Calculated properties

Task: estimate the PBE0 result for Al2InSc3N6 (Cm, #8).
Answer: calculated VBM–CBM gap 3.05 eV

Q: What does DFT (r2SCAN) give for the (11-20) surface of SnGe3 (P3m1) (10.4 Å film, hydrogen-capped)?
A: The calculated VBM–CBM gap is 1.07 eV.

Task: estimate the r2SCAN+rVV10 result for Ga2AlB3N3As3 (P-62m, #189).
Answer: calculated VBM–CBM gap 0.79 eV

Q: What does HSE06+D3(BJ) give for Sb4S3Te3 (P1)?
A: The calculated VBM–CBM gap is 0.64 eV.

Q: What does hybrid DFT (HSE06) give for anatase TiO2 (I41/amd)?
A: The calculated VBM–CBM gap is 3.60 eV.
In experiments on it, the band gap is 3.15 eV (anatase).

Task: estimate the DFT (LDA) result for Ba3K (P63/mmc, #194).
Answer: calculated VBM–CBM gap 0.00 eV

Task: estimate the HSE06@PBE result for a (1 0 0)-oriented surface of Li2CaSiO4 (lithium calcium orthosilicate) (I-42m, #121) (5.0 Å slab).
Answer: calculated VBM–CBM gap 5.20 eV

Q: What does DFT (LDA) give for a (0 0 1)-oriented surface of NaSb (P21/c, #14) (16.4 Å slab)?
A: The calculated VBM–CBM gap is 0.63 eV.
As measured, bulk NaSb (P21/c) has a band gap of 0.82 eV.

Task: estimate the DFT (r2SCAN) result for a (1 1 0)-oriented surface of GaLiAu (F-43m, #216) (14.9 Å slab).
Answer: calculated VBM–CBM gap 0.00 eV

Q: What does hybrid DFT (HSE06) give for the (010) surface of CaC2-II (C2/c) (8.2 Å film)?
A: The calculated VBM–CBM gap is 3.43 eV.

Task: estimate the LDA+SOC result for a sheet of MoReS4 (Pm) (2 layers).
Answer: calculated VBM–CBM gap 0.00 eV

Task: estimate the DFT-PBEsol result for TiNb5W2C4 (Pm).
Answer: calculated VBM–CBM gap 0.00 eV

Task: estimate the DFT-PBE result for the (110) surface of fluorite CdF2 (Fm-3m) (11.2 Å film).
Answer: calculated VBM–CBM gap 2.68 eV
Measurements on bulk CdF2 (Fm-3m) find a band gap of 7.8 eV (an indirect gap, at an unstated temperature).

Q: What does DFT-PBE give for a (11-20)-oriented surface of AlGa2As3 (P3m1, #156) (4.1 Å slab)?
A: The calculated VBM–CBM gap is 1.73 eV.

Q: What does LAK give for GaAlN2 (Pmn21)?
A: The calculated VBM–CBM gap is 3.70 eV.

Q: What does DFT-PBE give for the (110) surface of CrFeNiCu (P4mm) (3.4 Å film)?
A: The calculated VBM–CBM gap is 0.00 eV.

Task: estimate the PBE+D3(BJ) result for ordered In0.5Ga0.5S0.5Se0.5 (R3m, #160).
Answer: calculated VBM–CBM gap 0.77 eV

Task: estimate the PBE0 result for a (0 1 0)-oriented surface of SnSiGe (Cm, #8) (4.2 Å layer with hydrogen surface passivation).
Answer: calculated VBM–CBM gap 3.28 eV

Task: estimate the r2SCAN+rVV10 result for a sheet of CrOCl (chromium(III) oxide chloride).
Answer: calculated VBM–CBM gap 1.67 eV

Q: What does DFT-PBEsol give for a (10-10)-oriented surface of ordered Sn0.5Ge0.5 (P63mc, #186) (7.5 Å layer with hydrogen surface passivation)?
A: The calculated VBM–CBM gap is 0.77 eV.

Task: estimate the hybrid DFT (HSE06) result for ordered Si0.5Ge0.5 (Cmc21, #36).
Answer: calculated VBM–CBM gap 0.99 eV
Experiment gives Si0.5Ge0.5 (alloy, amorphous) an optical gap of 1.43 eV (film, hydrogenated a-Si,Ge:H, about 50 at.% Ge, magnetron sputtered, Tauc plot).

Task: estimate the DFT-PBE result for a (1 0 0)-oriented surface of GaMnGe (P4/nmm, #129) (9.9 Å slab).
Answer: calculated VBM–CBM gap 0.00 eV

Task: estimate the hybrid DFT (HSE06) result for theophrastite (H2NiO2).
Answer: calculated VBM–CBM gap 4.77 eV
Experiment gives it a band gap of 3.5 eV (powder, UV-Vis diffuse reflectance edge).

Q: What does GW (G0W0 from PBE) give for ordered Ga0.5Al0.5As0.25P0.75 (Fmm2, #42)?
A: The calculated VBM–CBM gap is 1.95 eV.

Q: What does HSE06@PBE give for HfSiO4 (P2)?
A: The calculated VBM–CBM gap is 6.42 eV.
When HfSiO4 (amorphous) is measured, the band gap is 6.0 eV.

Task: estimate the DFT (LDA) result for Al2InSbAs2 (Imm2, #44).
Answer: calculated VBM–CBM gap 0.55 eV

Task: estimate the PBE+D3 result for a (1 1 1)-oriented surface of Cu (copper) (Fm-3m, #225) (22.7 Å slab).
Answer: calculated VBM–CBM gap 0.00 eV
When bulk Cu (Fm-3m) is measured, the band gap is 0 eV (a metal, no gap).

Q: What does hybrid DFT (HSE06) give for a sheet of BiSbSe2Te (R-3m, #166) (3-layer-thick film)?
A: The calculated VBM–CBM gap is 0.78 eV.
As measured, bulk BiSbSe2Te (phase not stated) has a band gap of 0.3 eV (single crystal, approximate, bulk gap of topological insulator).

Q: What does hybrid DFT (HSE06) give for diamond (carbon)?
A: The calculated VBM–CBM gap is 5.53 eV.
Experiment gives it a band gap of 5.33 eV (diamond, 298 K).

Task: estimate the HSE06@PBE result for a (0 1 0)-oriented surface of BiSbSe3 (Cc, #9) (7.5 Å slab).
Answer: calculated VBM–CBM gap 1.70 eV

Task: estimate the HSE06@PBE result for ordered Na0.5Li0.5AlSi2O6 (C2, #5).
Answer: calculated VBM–CBM gap 7.43 eV

Task: estimate the HSE06@PBE result for a (0 1 0)-oriented surface of LaYO3 (lanthanum yttriate) (C2/m, #12) (3.8 Å slab).
Answer: calculated VBM–CBM gap 4.23 eV